## RhSn2 (space group I4/mcm, No. 140)
MS2 results
formation energy: -0.4 eV/atom

## hexagonal Ti5Si3
r²SCAN results
lattice constant a: 7.453 Å
lattice constant c: 5.126 Å
expt.: a = 7.463, c = 5.165 Å (D8_8 (Mn5Si3 type))

## Rb3Ta2AsS11 (space group Cc, No. 9)
GGA-PBEsol results
computed band gap: 1.8 eV
expt.: optical gap 2.21 eV (powder, electronic absorption spectroscopy)

## C15 GdIr2
RPBE results
lattice constant a: 7.653 Å
expt.: a = 7.55 Å (diffraction)

## ilmenite NiTiO3 (space group R-3)
revPBE results
remark: of the electrons alone, at long wavelengths
refractive index: 2.81
birefringence: 0.151

## Ru2VGe (space group Fm-3m, No. 225)
AM05 results
remark: in its own antiferromagnetic order
net magnetic moment: 0.0 μB/atom

## ferroelectric Sn2P2S6
revPBE results
remark: it relaxed far from the starting structure
formation energy: -0.3 eV/atom

## BN (space group F-43m), on the r2SCAN structure
r2SCAN with independent particles and r2SCAN's gap, at 589 nm results
refractive index: 2.12
birefringence: 0.000
expt.: refractive index 2.1 (300 K, infrared); BN (hexagonal layered (hBN), P63/mmc): size of the birefringence 0.9 (single crystal, at 250 nm, optically negative, imaging spectroscopic ellipsometry)

## rhombohedral BiFeO3 (space group R3c, No. 161)
vdW-DF3-opt2 results
isotropic shear modulus: 38.0 GPa
isotropic Young's modulus: 102 GPa
isotropic Poisson's ratio: 0.350
elastic constant C11: 219 GPa
elastic constant C12: 130 GPa
elastic constant C13: 58.8 GPa
expt.: C11 215 GPa (by acoustic pump-probe spectroscopy, on a single crystal)

## K3B6O10Br (space group R3m, No. 160)
B3LYP results
computed least direct gap: 6.84 eV

## K3GdF6 (space group P21/c)
rVV10 results
remark: without LO-TO splitting
highest zone-center phonon frequency: 449 cm-1

## Ta5Ge3 (space group I4/mcm, No. 140)
HSE06+D3 results
formation energy: -0.6 eV/atom

## portlandite Ca(OH)2
PBE, Reuss's bound, as under hydrostatic pressure results
bulk modulus: 22 GPa
expt.: bulk modulus 32.2 GPa (single crystal, Brillouin scattering)

## Tl4Ta2S11 (space group P-1, No. 2)
vdW-DF2 results
formation energy: -0.7 eV/atom

## 1T-HfTe2 (space group P-3m1)
LAK results
computed least direct gap: 0.93 eV

## Ag2MoO4 (space group Fd-3m)
HSE results
remark: of the electrons alone, at long wavelengths
refractive index: 2.02
birefringence: 0.000

## Pd3Pb (space group Pm-3m)
OFR2 results
volume: 17 Å³/atom
expt.: volume 16.16 Å³/atom (diffraction)

## rhombohedral S (space group R-3, No. 148)
r2SCAN+rVV10 results
lattice constant a: 10.724 Å
lattice constant c: 4.176 Å
expt.: a = 10.818, c = 4.28 Å

## ErAu2 (space group I4/mmm)
SCAN results
formation energy: -1.1 eV/atom

## kesterite-type Cu2ZnGeS4
r²SCAN results
volume: 19 Å³/atom

## CaSiN2 (space group Pbca)
LDA results
computed band gap: 3.5 eV
expt.: optical gap 4.16 eV (orthorhombic, powder, diffuse reflection spectrum)

## Tl (space group P6_3/mmc, No. 194)
optB86b-vdW results
volume: 30 Å³/atom
expt.: volume 28.04 Å³/atom (5 K, diffraction)

## monoclinic TlGaSe2
HSE results
remark: it relaxed far from the starting structure
volume: 29 Å³/atom
expt.: volume 28.00 Å³/atom (diffraction)

## orthorhombic LiInS2
r²SCAN results
lattice constant a: 6.934 Å
lattice constant b: 8.095 Å
lattice constant c: 6.527 Å
expt.: a = 6.887, b = 8.05, c = 6.474 Å (diffraction, on the paper's own axes)